{"formula": "In3GaSb4", "sg": "P-43m", "xc": "BEEF-vdW", "cell volume per atom [Å³/atom]": 35.7}
{"formula": "paramontroseite VO2", "sg": "Pnma, no. 62", "case": "-2% biaxial strain in the (001) plane", "lab value": "unstrained VO2 (Pnma): volume 11.21 Å³/atom (diffraction)", "xc": "r²SCAN", "cell volume per atom [Å³/atom]": 10.3}
{"formula": "ZnIn6SiN8", "sg": "P-42m", "xc": "GFN1-xTB (tight binding)", "cell volume per atom [Å³/atom]": 16.5}
{"formula": "TaWAs2", "sg": "Imm2, no. 44", "xc": "optPBE-vdW", "cell volume per atom [Å³/atom]": 17.3}
{"formula": "ordered AlP0.5Sb0.5", "sg": "R3m, no. 160", "xc": "PET-MAD-S 1.6+D3(BJ) (machine-learned potential)", "cell volume per atom [Å³/atom]": 24.4}
{"formula": "Nb5Co", "sg": "P2/m, no. 10", "xc": "HSE12s", "remark": "doubtful: the cell isn't fully relaxed", "cell volume per atom [Å³/atom]": 16.5}
{"formula": "SrAuSb", "sg": "P-6m2, no. 187", "case": "+1.6% uniaxial strain along [11-20]", "lab value": "unstrained SrAuSb (P63/mmc): volume 27.40 Å³/atom (diffraction)", "xc": "r²SCAN", "cell volume per atom [Å³/atom]": 28.5}
{"formula": "Ca2Sn3Al", "sg": "Cm, no. 8", "xc": "r²SCAN", "cell volume per atom [Å³/atom]": 26.9}
{"formula": "Al2BiAsTe4", "sg": "P2/m", "xc": "PET-OMat-S (machine-learned potential)", "cell volume per atom [Å³/atom]": 28.0}
{"formula": "Rb2PdCl3Br", "sg": "Amm2, no. 38", "xc": "r²SCAN", "cell volume per atom [Å³/atom]": 33.8}
{"formula": "RuNiZn2", "sg": "P4/mmm, no. 123", "xc": "vdW-DF", "cell volume per atom [Å³/atom]": 13.5}
{"formula": "Al3P2Sb", "sg": "Imm2, no. 44", "xc": "r²SCAN", "cell volume per atom [Å³/atom]": 23.1}